- LaPdZnSi2 (I-4m2): HSE06 energy of formation -0.86 eV per atom
- trigonal ZrMoSe$_3$Te (P3m1, #156): rVV10 lowest optical phonon at the zone centre (negative if imaginary) 19.65 cm⁻¹
- monoclinic ZnCd$_2$C$_3$N$_6$ (C2/m, #12), +2% biaxial strain parallel to (010): PBEsol energy relative to the unstrained cell 6.539 meV/atom, mean in-plane stress, positive in tension 4.272 GPa
- orthorhombic CaPtGeSi$_2$ (Fmm2, #42): HISS theoretical band gap 0.00 eV
- CaS3 (Aea2), -2.25% biaxial strain in the (001) plane, other dimensions held: PBEsol lowest optical phonon at the zone centre (negative if imaginary) 20.81 cm⁻¹
- monoclinic Sc$_6$NiRu$_2$Ir$_3$ (C2/m, #12): r2SCAN lattice constant a 9.018 Å, lattice constant b 6.418 Å, lattice constant c 7.133 Å, density 9.398 g/cm³, mean distance to the nearest neighbour 2.760 Å, β of the conventional cell 108.6 °
- orthorhombic BaAu$_2$TiTe$_4$ (I222, #23): PET-MAD-S 1.6 (machine-learned potential) (remark: doubtful: it relaxed to a cell whose proportions differ from the given one's by over 8%) energy of formation -0.80 eV per atom
- rhombohedral ScInO$_3$ (R$\bar{3}$, #148): PET-MAD-S 1.6 (machine-learned potential) volume 12.2 Å³ per atom
- LaRh2PtB (P4/mmm): PBEsol lowest optical phonon at the zone centre (negative if imaginary) 66.45 cm⁻¹, resistivity from phonons at 300 K (in the basal plane) 15.34 μΩ cm, resistivity from phonons at 300 K (along c) 25.27 μΩ cm, electron-phonon coupling constant λ 0.135, electrons' mean free path at 300 K 46.01 nm
- tetragonal TiCu$_3$S$_4$ (I$\bar{4}$2m, #121): PET-MAD-S 1.6 (machine-learned potential) elastic constant C44 23.83 GPa, Poisson's ratio (Hill average) 0.401, longitudinal speed of sound in a polycrystal 5.136 km/s, transverse speed of sound in a polycrystal 2.092 km/s, elastic Debye temperature 268.2 K
- RbCdBiF6 (P312): PET-MAD-S 1.6 (machine-learned potential) lowest optical phonon at the zone centre (negative if imaginary) -39.52 cm⁻¹
- CaLuRh2 (P4/mmm): PBEsol energy of formation -0.61 eV per atom
- cubic spinel cadmium indate, -1% biaxial strain parallel to (110): r2SCAN density 6.995 g/cm³, mean distance to the nearest neighbour 2.178 Å, shortest distance from O to its first shell of neighbours 2.174 Å, longest distance from O to its first shell of neighbours 2.195 Å, strain normal to the (110) plane 1.019 % [observed: unstrained CdIn2O4 (spinel, Fd-3m): density = 6.92 g/cm³ (powder)]
- triclinic Be$_4$ZnCd$_3$Se$_8$ (P1, #1): OFR2 hole mass (harmonic mean over directions) 0.412 m_e
- tetragonal CaYSn$_2$ (P4/mmm, #123): PBEsol density of states within about 0.2 eV of the Fermi level 0.647 states/eV per atom, mean Fermi velocity 6.037 10⁵ m/s, shear modulus (Hill average) 26.70 GPa, Young's modulus (Hill average) 68.76 GPa, elastic constant C11 76.53 GPa, elastic constant C12 34.79 GPa
- orthorhombic InAlPAs (Pmm2, #25), +1.5% [001] uniaxial strain: HSE06 theoretical band gap 1.59 eV
- hexagonal KIrO$_2$ (P6$_3$/mmc, #194): HSE06 theoretical band gap 3.33 eV
- orthorhombic Cs$_2$AuCl (Cmcm, #63): PBEsol energy of formation -1.11 eV per atom
- rhombohedral TiVC$_2$ (R3m, #160): r²SCAN+rVV10 volume 9.7 Å³ per atom
- monoclinic SnSeTe (C2/m, #12): PBEsol volume 27.4 Å³ per atom
- orthorhombic Zn$_2$CuAl (Cmmm, #65): LDA (remark: doubtful: it includes the strain energy of another functional's geometry) energy of formation -0.01 eV per atom
- ZrGeO4 (Cmmm): rigid-ion Morse (force field) volume 11.1 Å³ per atom [observed: ZrGeO4 (I41/a): volume = 10.41 Å³/atom (diffraction)]
- orthorhombic lanthanum yttrium oxide (Pnma, #62), +2.4% biaxial strain parallel to (001): r2SCAN volume 15.7 Å³ per atom
- BaCaIrGa (R3m): r2SCAN density of states within about 0.2 eV of the Fermi level 0.748 states/eV per atom, Drude plasma energy (mean over directions) 2.209 eV, Drude plasma energy (in the basal plane) 2.292 eV, Drude plasma energy (along c) 2.032 eV, resistivity times mean free path, ρλ (mean over directions) 34.77 10⁻¹⁶ Ω m², resistivity times mean free path, ρλ (in the basal plane) 33.08 10⁻¹⁶ Ω m²